First-principles data

Formula, Symmetry, System, experimental value, Theory, Remark, Computed band gap [eV]
V6Cr2Mo3In, Immm, at 9 GPa, -, HSE06 hybrid DFT, -, 0.0
Sc2BiSbSe6, No. 8, -, -, HSE06+D3(BJ), -, 1.3
Cd2Ge3O8, C2/m, -, -, TASK, -, 3.5
ZrSe2O6, No. 164, -, -, HSE06+D3, doubtful: it relaxed to a cell whose proportions differ from the given one's by over 8%, 5.6
Ir4Rh4Zn4Al3In, P-42m, -, -, optPBE-vdW, -, 0.0
V11Mo, No. 71, "+1.5% strain along [010], no Poisson relaxation", -, DFT (PBEsol), -, 0.0
La3Rh2InGa2, No. 38, -, -, HSE06 hybrid DFT, -, 0.0
C8O4Te2, No. 58, -, -, HSE06+D3, -, 1.6
Li2CaNb2O7, No. 139, -, -, HSE06 hybrid DFT, -, 2.9
Hf3As4, No. 12, -, -, HSE06 hybrid DFT, -, 0.0
InGaSeTe, No. 187, -, -, LAK, -, 0.5
Y2OIBr, No. 12, -, -, HLE16, -, 0.3
Ti12Cu3Ni, I4/mmm, -, -, HSE12s, -, 0.0
Au3Ag4Cu2Bi3, P3m1, on the lattice of Au3Ag4Cu2Sn3, -, HSE06 hybrid DFT, -, 0.0
InGa3S4, R3m, at 2 GPa, -, HSE06+D3(BJ), -, 2.0
C2H6N10O2, No. 2, -, -, HSEsol, -, 4.7
Ga4AlBN4Sb2, Cm, -, -, r2SCAN meta-GGA, -, 0.0
Mg2AgGaSeS3, Cm, -, -, HSE06 hybrid DFT, -, 3.1
Ta2IrAl3, P63/mmc, -, -, WC, -, 0.0
Li4Sc2Al2Se3S5, No. 1, -, -, HSE06 hybrid DFT, -, 3.9
ilmenite cadmium titanate, -, under an applied pressure of 2 GPa, "CdTiO3 (R-3): band gap 4.0 eV (film, 151.04 nm, UV-Vis transmission)", DFT (PBEsol), -, 3.0
SrNiMnGe2, No. 119, -, -, WC, -, 0.0
Ta3WAs4, No. 2, -, -, TPSS, -, 0.0
Fe4Pd4Pt5, No. 87, -, -, vdW-DF-cx+SOC, -, 0.0
orthorhombic iodine, -, -, band gap 1.3 eV, rev-vdW-DF2, -, 0.8
MoSTe, No. 186, -, -, rev-vdW-DF2, -, 0.5
CaAgTeCl, No. 166, -, -, r2SCAN meta-GGA, -, 2.2
VMo8, No. 139, under biaxial strain of +2.4% in the (001) plane, -, DFT-LDA, -, 0.0
HgCN2, P21/c, at 8 GPa, -, LMBJ, -, 2.5
RbAg2TlSe2, No. 164, "P-3m1 configuration, 25% heteroatomic pairs", -, B3PW91, -, 1.2
IrF4 (iridium tetrafluoride), No. 43, under an applied pressure of 2.5 GPa, -, HSE12s, -, 2.2
Pb3CdSnTe5, No. 160, under biaxial strain of -0.8% in the (0001) plane, -, HSE06 hybrid DFT, -, 0.6